Computed values

Compound & Symmetry & Case & observed & Theory & Remark & Result \\
\hline
Mg$_{2}$Pb & Fm$\bar{3}$m, cubic & (1 1 1) slab, 4.0 Å slab & - & DFT (PBEsol) & - & surface energy 0.53 J/m2 \\
Sb$_{2}$Se$_{2}$Te & R$\bar{3}$m, rhombohedral & two-dimensional structure, 1 ML & - & r2SCAN+D3(BJ) & - & mean distance to the nearest neighbour 2.870 Å; height between the outermost atoms 7.143 Å; lattice constant a 4.095 Å \\
Pd4S & P-421c & (100) surface, 5.1 Å film & - & DFT (PBEsol) & - & mean distance to the nearest neighbour 2.265 Å; distance between the film's outermost nuclei 4.223 Å; shortest distance between two atoms 2.253 Å \\
SnReS$_{4}$ & P$\bar{6}$m2, hexagonal & Sb dopant on a S site (next to 3 Re), on 1 of 16 sublattice sites & - & MACE-MPA-0 (machine-learned potential) & doubtful: it includes the strain energy of another functional's geometry & substitution energy 0.81 eV \\
Al$_{2}$CS & R3m, rhombohedral & (11$\bar{2}$0) slab, 10.4 Å slab & - & PBEsol+D3(BJ) & - & electron affinity 3.92 eV \\
Nb$_{3}$CN$_{2}$ & Immm, orthorhombic & - & - & PET-OMat-S (machine-learned potential) & - & bulk modulus 277 GPa \\
rutile SnO2 & P42/mnm & (110) surface, 16.8 Å film & - & rigid-ion Morse (force field) & - & surface energy 1.92 J/m2 \\
MgCdB$_{4}$H$_{16}$ & Cmm2, orthorhombic & - & - & r2SCAN meta-GGA & - & formation energy -0.13 eV/atom \\
YSc2Al2N5 & C2/m & (100) surface, 18.4 Å film & - & DFT (PBE) & - & mean distance to the nearest neighbour 2.063 Å; distance between the film's outermost nuclei 17.21 Å; shortest distance between two atoms 1.826 Å \\
alpha-PbO2-type GeO2 & Pbcn & - & GeO2 (rutile, P42/mnm): band gap = 4.68 eV (10 K, optical absorption) & HSE06 hybrid DFT & - & theoretical widest gap near the Fermi level 3.679 eV; theoretical gap between filled and empty levels 3.679 eV \\
PbCdSeTe & R3m & - & - & SevenNet-0 (machine-learned potential) & - & volume 29.1 Å³/atom \\
WMoSi4 & Pmmn & (010) surface, 15.7 Å film & - & DFT-LDA & - & work function 4.65 eV \\
NaPF$_{6}$ & Fm$\bar{3}$m, cubic & (0 0 1) slab, 3.9 Å slab & - & PBE+D3(BJ) & - & ionization energy 9.10 eV \\
NbWS4 & P-6m2 & neutral Nb vacancy, 24-atom cell, from the pure elements & - & DFT-LDA & doubtful: it includes the strain energy of another functional's geometry & formation energy 5.86 eV \\
L10 PdHg & - & (1 1 0) slab, 8.5 Å slab & - & DFT (PBE) & doubtful: it includes the strain energy of another functional's geometry & surface energy 0.64 J/m2 \\
Cd4S2SeTe & R3m & - & - & mBJ & - & theoretical widest gap near the Fermi level 1.140 eV; theoretical gap between filled and empty levels 1.140 eV \\